Computed values

crystal	symmetry	measured	theory	result
wurtzite ZnTe	P63mc	volume 27.59 Å³/atom (diffraction)	MS2	volume per atom 27.9 Å^3/atom
AlB2-type TiB2	P6/mmm	-	DFT (r2SCAN)	density of states within about 0.4 eV of the Fermi energy 0.135 states/eV per atom; Drude plasma energy ħω_p averaged over directions 3.709 eV; basal-plane Drude plasma energy ħω_p 3.800 eV; ρ0λ averaged over transport directions 22.80 10⁻¹⁶ Ω m²; product of resistivity and electron mean free path in the ab plane 20.97 10⁻¹⁶ Ω m²; ρλ product along [001] 27.63 10⁻¹⁶ Ω m²